DFT results

Ta₄NbVC₃ [P3m1] | DFT (PBEsol) | B_0 256 GPa
W₂VSi₂ [P4/mbm] | DFT (PBEsol) (remark: without LO-TO splitting) | ω_max(Γ) 508 1/cm
Ga2Al2P3Sb [C2], at 6 GPa | BEEF-vdW | cell volume per atom 21.4 Å³ per atom
Ru₂CoPtNi₂Al₆ [I4mm] | HSE06 hybrid DFT | cell volume per atom 12.8 Å³ per atom
Sc₂ZrZn [P4/mmm] | HSE06 hybrid DFT | B_0 75 GPa
Ga₂Al₃BN₂As₄ [Cm] | DFT (PBEsol) | formation enthalpy -0.18 eV per atom
Au2ZnGa2 [P-3m1], on the lattice of Pt2ZnGa2 | r2SCAN meta-GGA | lowest optical phonon frequency at Γ (imaginary shown as negative) 40.04 1/cm
Al₃B₂N₅ [R3m] | DFT (PBEsol) | cell volume per atom 8.7 Å³ per atom
zircon-type LuVO₄, (001)-plane biaxial strain: +1.6% | HSE06 hybrid DFT | lowest optical phonon frequency at Γ (imaginary shown as negative) 102.0 1/cm
BaSrMn₂Sn₂Sb₂ [Amm2] | PBEsol+DMFT | largest long-lived d-shell local moment in the paramagnetic state 3.678 Bohr magnetons | largest instantaneous d-shell magnetic moment 3.780 Bohr magnetons
Ga₃AlPBi₃ [Amm2] | HSE06 hybrid DFT (remark: without LO-TO splitting) | ω_max(Γ) 330 1/cm
HfRePtSe6 [P3m1] | r2SCAN meta-GGA | mean density of states in a window of roughly ±0.2 eV centred on E_F 0.211 states/eV per atom | spin polarization near the Fermi level -9.12 % | largest atomic spin magnetic moment 2.094 Bohr magnetons
BiSb₃STe₅ [Pm], -1.2% strain applied along the [001] axis | rev-vdW-DF2 | cell volume per atom 32.7 Å³ per atom
In₅N₂P₂As [R3m] | PET-OMat-S (machine-learned potential) | B_0 68 GPa
Mo₂N [R-3m] | MACE-MPA-0 (machine-learned potential) | lowest optical phonon frequency at Γ (imaginary shown as negative) 124.9 1/cm
Ta₃V₂CN₄ [P-6m2] | DFT (PBEsol) | single-crystal elastic constant C33 839.4 GPa | single-crystal elastic constant C44 208.1 GPa | Poisson's ratio ν_H in the Hill approximation 0.225 | polycrystalline longitudinal elastic wave velocity v_l 7.357 km/s | polycrystalline transverse sound velocity 4.380 km/s | Debye temperature from elastic constants 672.0 K
Hf₂CTe [R-3m] | PET-MAD-S 1.6 (machine-learned potential) (remark: without LO-TO splitting) | ω_max(Γ) 541 1/cm
TaRu3 [P63/mmc] | r2SCAN meta-GGA | cell volume per atom 14.5 Å³ per atom
Nb2Pd3 [Immm] | r²SCAN+SOC | cell volume per atom 15.9 Å³ per atom
Ga₂Al₃N₃As₂ [Imm2] | DFT-LDA (remark: doubtful: it includes the strain energy of another functional's geometry) | formation enthalpy -0.62 eV per atom
RbH₂I [Pmmn] | HSE06+BSE | binding energy E_bind of the lowest momentum-direct exciton 1.146 eV | excitation energy of the lowest-lying bright excitonic state 4.128 eV | refractive index at 589 nm including excitonic effects 1.785
InPS₃Se [P1] | PBEsol+D3 | electron band mass 0.34 m_0
GeCdSn2SbAs3 [Cm] | r2SCAN meta-GGA | mean density of states in a window of roughly ±0.2 eV centred on E_F 0.208 states/eV per atom
InSbV2O8 [P2], on the lattice of BiSbV2O8 | r2SCAN meta-GGA (remark: without LO-TO splitting) | ω_max(Γ) 909 1/cm
Nb₂Co [I4/mcm] | r2SCAN meta-GGA | cell volume per atom 15.4 Å³ per atom
L12 CrPt₃ | r2SCAN meta-GGA | cell volume per atom 14.8 Å³ per atom; vs expt.: volume = 14.52 Å³/atom (diffraction)
MoCu₂Ag [P4/mmm] | HSE06 hybrid DFT | computed VBM–CBM gap 0.00 eV
RuAgZn₂ [P4/mmm], fixed RuCuZn₂ cell | HSE06 hybrid DFT (remark: without LO-TO splitting) | ω_max(Γ) 277 1/cm
alpha-WC | SevenNet-0 (machine-learned potential) (remark: without LO-TO splitting) | ω_max(Γ) 467 1/cm
Hf₂Ta₃NbC₆ [P-3m1] | DFT (PBEsol) | resistivity ρ at 300 K 22.5 micro-ohm cm
HfNiSi₄ [R-3m] | HSE06 hybrid DFT (remark: doubtful: the average over energy may be far from the value at the Fermi level itself, and can even change the other way) | mean density of states in a window of roughly ±0.2 eV centred on E_F 0.257 states/eV per atom
Zr₄AsN₂S [P-6m2] | r2SCAN meta-GGA | lattice parameter a 3.427 angstrom | c 12.11 angstrom | density 6.737 g/cc | mean nearest-neighbour (NN) spacing 2.404 angstrom